Calculated properties

With PET-MAD-S 1.6 (machine-learned potential), we obtain for stannite Cu₂HgSnSe₄ a cell volume per atom of 24.8 Å^3/atom. In experiments on Cu2HgSnSe4 (I-42m), the volume is 24.25 Å³/atom (diffraction).
Calculations on LaCu₂InO₄ (P-3m1) with AM05 yield a cell volume per atom of 16.0 Å^3/atom.
Calculations on TiTaWGa (F-43m) with hybrid DFT (HSE06) yield a cell volume per atom of 16.2 Å^3/atom.
Calculations on Al3NAs2 (I-4m2) with DFT (r2SCAN) yield a cell volume per atom of 17.7 Å^3/atom.
Calculations on CdSe (Fm-3m) with DFT (LDA) yield a cell volume per atom of 21.5 Å^3/atom. In experiments on CdSe (P63mc), the volume is 28.05 Å³/atom (diffraction).
With DFT (PBEsol), we obtain for Ga₂Al₂PBi₃ (R3m) a cell volume per atom of 28.8 Å^3/atom.
Calculations on Hf3Sn (P63/mmc) with DFT (PBEsol) yield a cell volume per atom of 20.9 Å^3/atom.
Calculations on ordered Ba₀.₂₅Sr₀.₂₅Ca₀.₅AuZn (C2/m) with hybrid DFT (HSE06) yield a cell volume per atom of 24.7 Å^3/atom.
Calculations on BaNiZnAs2 (I-4m2) with DFT (PBEsol) yield a cell volume per atom of 20.3 Å^3/atom.
Calculations on Nb₆RhAu (Pm-3) with MS-PBEl yield a cell volume per atom of 17.2 Å^3/atom.
Calculations on Ru₂FePd₅ (I4/mmm) with SevenNet-0 (machine-learned potential) (remark: not the ground state) yield a cell volume per atom of 14.6 Å^3/atom.
Calculations on SbNbO₄ (Cmc2₁) (+1.6% (001) biaxial strain) with hybrid DFT (HSE06) yield a cell volume per atom of 14.2 Å^3/atom. In experiments on unstrained SbNbO4 (Pna21), the volume is 13.47 Å³/atom (diffraction).
With hybrid DFT (HSE06), we obtain for VPd (Pmma) a cell volume per atom of 13.8 Å^3/atom.
Calculations on TiNbNi₂Zn₂ (P-3m1) (20 GPa) with r²SCAN+SOC yield a cell volume per atom of 12.1 Å^3/atom.
Calculations on Mg₄Bi₂O (I4/mmm) with TPSS yield a cell volume per atom of 20.8 Å^3/atom.
Calculations on ordered RbGaSi₀.₅Ge₀.₅ (Amm2) with DFT (PBEsol) yield a cell volume per atom of 28.9 Å^3/atom.
With DFT (PBEsol), we obtain for CaPd₂Zn₂ (Fmmm) a cell volume per atom of 18.2 Å^3/atom.
Calculations on Zr₂N₂O (I4/mmm) with PET-MAD-S 1.6 (machine-learned potential) yield a cell volume per atom of 17.8 Å^3/atom.
With DFT (r2SCAN), we obtain for LiNi₂P₂ (I4/mmm) a cell volume per atom of 12.8 Å^3/atom. Experiment gives it a volume of 13.04 Å³/atom (diffraction).
Calculations on Pd₂AgZn (Fm-3m) (8 GPa) with HISS yield a cell volume per atom of 14.5 Å^3/atom.
Calculations on NiCu6Zn (P4/mmm) with DFT (PBEsol) yield a cell volume per atom of 11.4 Å^3/atom.
With DFT (r2SCAN), we obtain for In4Bi3SbS12 (Pm) a cell volume per atom of 24.5 Å^3/atom.
Calculations on HfGeO4 (I41/a) (-1.2% uniaxial strain along [100]) with PET-OMat-S (machine-learned potential) yield a cell volume per atom of 10.5 Å^3/atom. Measurements on unstrained HfGeO4 (I41/a) find a volume of 10.34 Å³/atom (diffraction).
With vdW-DF3-opt1, we obtain for La₂AuSb (P4/mmm) a cell volume per atom of 27.9 Å^3/atom.